| Crystal | Space group | Case | experimental value | Functional | Remark | Result |
|---|---|---|---|---|---|---|
| Al$_4$Co$_4$TaTi$_3$ | Pmm2 | +1% biaxial strain in the (001) plane | - | r²SCAN | - | unit-cell parameter a 3.704 Å; unit-cell edge length b 3.765 Å; c lattice constant 11.83 Å; theoretical density 6.729 g cm⁻³; mean nearest-neighbour distance 2.623 Å; distance from tantalum to the closest atom in its first coordination shell 2.610 Å |
| SiSeO | P3$_1$ | - | - | r²SCAN | - | atomic volume 19.5 A^3/atom |
| InZnSbTe | R3m | - | - | PET-OMAD-S (machine-learned potential) | - | modulus of rigidity (Hill average) 22.13 GPa; VRH-averaged elastic modulus E 56.75 GPa; elastic stiffness coefficient c$_{11}$ 75.99 GPa; elastic stiffness coefficient c$_{12}$ 28.33 GPa; elastic stiffness coefficient c$_{13}$ 24.52 GPa; elastic stiffness coefficient c$_{33}$ 84.11 GPa |
| C$_{10}$H$_{10}$Br$_2$N$_2$ | P$\bar{1}$ | at 2 GPa | - | EV93 | - | theoretical band gap E$_g$ 0.95 eV |
| AgI$_3$ | R$\bar{3}$m | at 3 GPa | - | HSE | - | theoretical minimum direct band gap 0.681 eV |
| Cs$_3$SbF$_6$ | R3 | on the lattice of Rb3SbF6 | - | HSE | - | electron effective mass m* 1.19 m_0 |
| GeF$_4$ | C2/c | - | GeF4 (I-43m): volume 16.50 Å³/atom (diffraction) | PET-MAD-S 1.6+D3(BJ) (machine-learned potential) | - | atomic volume 13.8 A^3/atom |
| Cd$_3$MgS$_2$Se$_2$ | R3m | - | - | PET-OMat-S (machine-learned potential) | - | modulus of rigidity (Hill average) 16.86 GPa; VRH-averaged elastic modulus E 45.34 GPa; elastic stiffness coefficient c$_{11}$ 75.79 GPa; elastic stiffness coefficient c$_{12}$ 37.14 GPa; elastic stiffness coefficient c$_{13}$ 32.74 GPa; elastic stiffness coefficient c$_{33}$ 80.75 GPa |
| ordered Pb2CdTe0.5S0.5Se2 | C2, No. 5 | - | - | r²SCAN | - | atomic volume 27.8 A^3/atom |
| Sr$_2$STe | P4/nmm | - | - | r²SCAN | - | hole effective mass (harmonic mean over directions) 0.666 m_0 |
| CsTlRuF6 | F-43m | - | - | SevenNet-l3i5 (machine-learned potential) | - | atomic volume 20.1 A^3/atom |
| Rh6Pt | C2/m | +0.8% uniaxial strain along [010] | - | r²SCAN | - | atomic volume 14.0 A^3/atom |
| Al$_6$Ba$_4$O$_{12}$Te | I$\bar{4}$3m | on the lattice of Sr4Al6O12Te | - | HSE | doubtful | hole effective mass (harmonic mean over directions) 2.189 m_0 |
| ZrCo5 | P6/mmm | - | - | WC | - | DOS near E$_F$ (about ±0.2 eV) 1.462 states/eV per atom; spin polarisation of the electronic states near the Fermi level -68.33 %; maximum site-projected spin moment 1.408 μ_B |
| SnRhZrLi | F$\bar{4}$3m | - | - | M06-SX | - | theoretical band gap E$_g$ 1.94 eV |
| GaBPAs | R3m | - | - | r²SCAN | - | theoretical band gap E$_g$ 0.96 eV |
| RuI$_3$ | P6$_3$/mcm | +4.5% shear strain between [0001] and [1-100] | - | HSE06+D3(BJ) | doubtful: the cells may be in different spin or electronic states, so their differences needn't come from the stated change | DOS near E$_F$ (about ±0.2 eV) 0.154 states/eV per atom |
| InZn$_2$Sb$_2$ | I4/mmm | - | - | WC | doubtful: it includes the strain energy of another functional's geometry | energy per atom referenced to the P$\bar{3}$m1 structure 46.52 meV atom⁻¹ |
| Mo$_8$Cu | I4/mmm | - | - | DFT-LDA | - | DOS near E$_F$ (about ±0.2 eV) 0.797 states/eV per atom |
| C$_{32}$H$_{22}$Br$_2$O$_2$ | P$\bar{1}$ | - | volume 10.48 Å³/atom (153 K, diffraction) | HSE06+D3(BJ) | - | atomic volume 10.2 A^3/atom |
| AlGa$_6$PSb$_6$ | Imm2 | -1% biaxial strain in the (001) plane | - | r²SCAN+rVV10 | - | theoretical minimum direct band gap 0.735 eV |
| Pd$_2$Ni$_3$Rh | P4/mmm | - | - | MACE-MPA-0 (machine-learned potential) | - | formation energy from the elements 0.03 eV atom⁻¹ |
| CrLi$_2$NaO$_4$ | I$\bar{4}$2m | - | - | r²SCAN | - | unit-cell parameter a 4.949 Å; c lattice constant 7.329 Å; theoretical density 2.829 g cm⁻³; mean nearest-neighbour distance 1.855 Å |
| YIn2AlN4 | P4/mmm | - | - | r²SCAN | - | theoretical density 6.732 g cm⁻³; mean nearest-neighbour distance 2.311 Å; unit-cell parameter a 4.621 Å; c lattice constant 4.638 Å; avg. NN distance at the Y site (6 neighbors) 2.313 Å |
| AuLi$_2$Sb | F$\bar{4}$3m | +1.5% uniaxial strain along [110], other dimensions held | - | GGA-PBEsol | - | DOS near E$_F$ (about ±0.2 eV) 0.087 states/eV per atom; strain energy 1.148 meV atom⁻¹; longitudinal stress in uniaxial tension (+) or compression (−) 1.638 GPa |
| AlPt$_{12}$Si$_3$ | P4/mmm | - | - | MACE-MPA-0 (machine-learned potential) | - | lowest optical-branch frequency at the BZ center (negative for an imaginary mode) -90.14 1/cm |
| W$_3$Se$_4$ | P6$_3$/m | - | - | vdW-DF-cx | doubtful: the average over energy may be far from the value at the Fermi level itself, and can even change the other way | DOS near E$_F$ (about ±0.4 eV) 0.592 states/eV per atom |
| BaZrGeO5 | C2/c | - | - | HLE17 | doubtful | hole effective mass (harmonic mean over directions) 3.904 m_0 |
| USb$_2$ | P4/nmm | +1.5% uniaxial strain along [110], other dimensions held | - | HSE | - | magnetic moment 0.00 μB per atom |
| AgYBa$_2$O$_4$ | P4/mmm | - | - | HSE | - | theoretical minimum direct band gap 3.304 eV |
| YGdAs$_2$ | R$\bar{3}$m | - | - | GGA-PBEsol | - | formation energy from the elements -1.57 eV atom⁻¹ |
| C$_{18}$H$_8$S$_4$ | P2$_1$/c | - | - | SCC-DFTB+LJ (tight binding) | - | electron effective mass m* 5.89 m_0 |